compound  symmetry  system  functional  remark  result  observed
NaNdZr2O6  Fm-3m  -  MACE-MPA-0 (machine-learned potential)  -  volume 14.3 Å³ per atom  -
L12 TiPt₃  -  -  DFT-PBEsol  -  density 17.75 g/cm³; mean distance to the nearest neighbour 2.756 Å; lattice constant a 3.898 Å; mean distance from the Ti site to its 12 nearest neighbours 2.756 Å  a = 3.898 Å (L1_2, 298 K)
InGa₂BN₄  P3m1  -  DFT-PBEsol  -  density 6.084 g/cm³; mean distance to the nearest neighbour 1.817 Å; lattice constant a 3.124 Å; lattice constant c 10.37 Å; mean distance from the B site to its 4 nearest neighbours 1.780 Å  -
MgZnO₂ (magnesium zinc oxide)  P4̄m2  strained +3% in shear between [100] and [001]  PBE+D3  -  calculated band gap 1.89 eV  MgZnO2 (alloy, P63mc): band gap = 4.5 eV (film)
K2ClBr  P4/mmm  at 4.5 GPa  RPBE  -  hole mass (harmonic mean over directions) 1.341 m_e  -
Na₂NiO₂ (sodium nickel oxide)  I4/mmm  -  LAK  not the ground state; doubtful: it includes the strain energy of another functional's geometry  formation energy -1.47 eV per atom  -
Ta₂Mo₂S₅Se₃  Pm  -  PBE+D3(BJ)  -  lattice constant a 5.674 Å; lattice constant b 3.278 Å; lattice constant c 12.25 Å; density 6.932 g/cm³; mean distance to the nearest neighbour 2.455 Å; β of the conventional cell 90.68 °  -
LaY intermetallic  P3m1  strained +1.5% in shear between [11̄00] and [112̄0]  DFT-r2SCAN  -  density of states within about 0.2 eV of the Fermi level 1.494 states/eV per atom; energy relative to the unstrained cell 0.348 meV/atom; shear stress 0.221 GPa  -
quartz (silicon(IV) oxide)  P3₂21  (0001) in-plane biaxial strain of +1.6%, no out-of-plane cell relaxation  DFT (LDA)  -  mean distance to the nearest neighbour 1.604 Å; shortest distance from O to its first shell of neighbours 1.604 Å; longest distance from O to its first shell of neighbours 1.608 Å  -
Ru  Fm-3m  -  DFT (LDA)  -  density of states within about 0.2 eV of the Fermi level 1.027 states/eV per atom; mean Fermi velocity 7.089 10⁵ m/s  -
infinite-layer CaCuO₂  -  -  DFT-PBE  -  volume 12.0 Å³ per atom  -
In₃Ga₂AlN₆ (indium gallium aluminum nitride)  P3m1  -  HSE06@PBE  -  calculated band gap 1.20 eV  -
MgHfSi₂O₇  C2  (010) in-plane biaxial strain of +2.4%  HSE06@PBE  -  calculated smallest direct gap 6.646 eV  -
lead monotelluride  -  free-standing 2D crystal, in the unit cell of SnTe  DFT-PBEsol  -  electron affinity 3.28 eV  -
Li2AgSb  Cmcm  +2.4% biaxial strain in the (001) plane  DFT-PBE  -  longest distance from Sb to its first shell of neighbours 3.127 Å; strain normal to the (001) plane -1.113 %  -
Na₂MgSn intermetallic  P6₃/mmc  (0001) in-plane biaxial strain of +3%, no out-of-plane cell relaxation  DFT-PBEsol  without LO-TO splitting  highest zone-center phonon frequency 196 cm⁻¹  -